At the DFT (PBEsol) level, PtAuGa (P63/mmc) shows a lowest optical phonon at the zone centre (negative if imaginary) of 25.77 cm⁻¹. At the r2SCAN meta-GGA level, CoRuZrSc (P4mm) (-1.2% biaxial strain in the (100) plane) shows a calculated band gap of 0.00 eV. In the lab, CuScO2 (R-3m) shows an optical gap of 3.88 eV (3-layer polytype, powder, UV-vis absorption spectra). According to DFT-LDA, delafossite CuScO₂ (R3̄m) has a calculated smallest direct gap of 2.212 eV. At the r2SCAN+SOC level, Nb2Ta2CN3 (P3m1) shows a volume of 11.0 Å³/atom. At the r2SCAN meta-GGA level, TlBiF₆ (R3̄) (remark: doubtful: it relaxed to a cell whose proportions differ from the given one's by over 8%) shows a static dielectric constant of 10.8. According to DFT-LDA, L12 Rh₃Ta (Pm3̄m) (-2.4% uniaxial strain along [110]) has a density of states within about 0.2 eV of the Fermi level of 0.510 states/eV per atom, a mean Fermi velocity of 5.511 10⁵ m/s, an energy relative to the unstrained cell of 12.85 meV/atom and a uniaxial stress, positive in tension of -12.74 GPa. Experiment gives unstrained BaSi2 (P-3m1) a volume of 25.20 Å³/atom (diffraction). According to rMS-RPBEl, trigonal BaSi₂ (P3̄m1) (-1.6% uniaxial strain along [11-20]) has a volume of 25.5 Å³/atom. At the r2SCAN meta-GGA level, Al₈CoZr₂ (P4/mmm) shows a density of states within about 0.4 eV of the Fermi level of 0.342 states/eV per atom. At the PET-OMat-S (machine-learned potential) level, Zn₅MgO₆ (P3̄m1) (at 3 GPa) shows a volume of 9.9 Å³/atom. According to HSE06 hybrid DFT, BaHfAs2 (P63/mmc) (remark: without LO-TO splitting) has a highest zone-center phonon of 207 cm-1. At the MACE-MPA-0 (machine-learned potential) level, TaZnGaAl (I-4m2) shows a bulk modulus of 143 GPa. According to Stillinger-Weber (force field), ZnCd₅SSe₅ (R3) (-0.5% biaxial strain in the (0001) plane) (remark: without LO-TO splitting) has a highest zone-center phonon of 356 cm-1.